How well do first-principles methods describe C10H18Cu2N4O10 (P-1)?

Volume: calculated: r2SCAN+rVV10 8.85 Å³/atom | measured: 9.18 Å³/atom (120 K, diffraction)